crystal	symmetry	method	volume [Å³ per atom]	observed
tetragonal SrCoHgGa2 intermetallic	P4/mmm, tetragonal	MACE-MPA-0 (machine-learned potential)	22.0	-
rokühnite (H4FeO2Cl2)	-	DFT (PBEsol)	11.8	volume 12.57 Å³/atom (diffraction)